{"formula": "tetragonal lithium nickelate", "sg": "I-4m2, no. 119", "xc": "r²SCAN+U", "formation energy [eV per atom]": -1.5, "experimental value": "LiNiO2 (R-3m): formation enthalpy = -593.2 kJ/mol (powder, 298 K, high-temperature oxide melt drop solution calorimetry)"}
{"formula": "rhombohedral K6(O2)Br4", "sg": "R-3c, no. 167", "xc": "r²SCAN+rVV10", "volume [Å³ per atom]": 30}
{"formula": "rhombohedral Co3BeSi4", "sg": "R-3m, no. 166", "xc": "DFT (r2SCAN)", "bulk modulus [GPa]": 201}
{"formula": "trigonal Re2AgB3", "sg": "P-3m1, no. 164", "xc": "r²SCAN+rVV10", "volume [Å³ per atom]": 11}
{"formula": "orthorhombic Pt5Si3", "sg": "Amm2, no. 38", "xc": "DFT (PBEsol)", "bulk modulus [GPa]": 203}
{"formula": "tetragonal PbCuOSe", "sg": "I4/mmm, no. 139", "xc": "DFT (r2SCAN)", "contrast of the reflectance between polarisations at 555 nm [points]": 28}
{"formula": "trigonal ScGe3Te6", "sg": "P312, no. 149", "xc": "DFT (r2SCAN)", "volume [Å³ per atom]": 32}
{"formula": "orthorhombic Hf3NiO", "sg": "Cmcm, no. 63", "xc": "DFT (r2SCAN)", "volume [Å³ per atom]": 15}
{"formula": "tetragonal MgTiNi2Bi2", "sg": "I-42d, no. 122", "case": "(001) face, without spin polarization", "xc": "DFT (r2SCAN)", "surface energy [J/m²]": 1.2}
{"formula": "orthorhombic KHg2AlTe4", "sg": "C2221, no. 20", "case": "(021) face", "xc": "DFT (r2SCAN)", "surface energy [J/m²]": 0.2}
{"formula": "tetragonal Zr10Rh9CuSn2Bi8", "sg": "P-4, no. 81", "xc": "DFT (r2SCAN)", "formation energy [eV per atom]": -0.8}
{"formula": "rutile-type nickel(II) fluoride", "xc": "r²SCAN+U", "volume [Å³ per atom]": 11, "experimental value": "volume = 11.11 Å³/atom (diffraction)"}
{"formula": "hexagonal Sc3InN2", "sg": "P63/mmc, no. 194", "xc": "phonons alone in r²SCAN, at 300 K", "mean free path of electrons at 300 K in r2SCAN, with any correction for spin-orbit coupling [nm]": 9.6, "phonon-limited resistivity at 300 K in r2SCAN, with any correction for spin-orbit coupling [μΩ cm]": 17.75}
{"formula": "cubic Ga4Sb3As", "sg": "P-43m, no. 215", "xc": "r²SCAN+rVV10", "magnetic moment [μB per atom]": 0.0}
{"formula": "tetragonal MgZn2S3", "sg": "I-4m2, no. 119", "xc": "hybrid DFT (HSE06)", "theoretical band gap [eV]": 3.7}
{"formula": "monoclinic Hg3Be4Te7", "sg": "C2, no. 5", "xc": "DFT (r2SCAN)", "magnetic moment [μB per atom]": 0.0}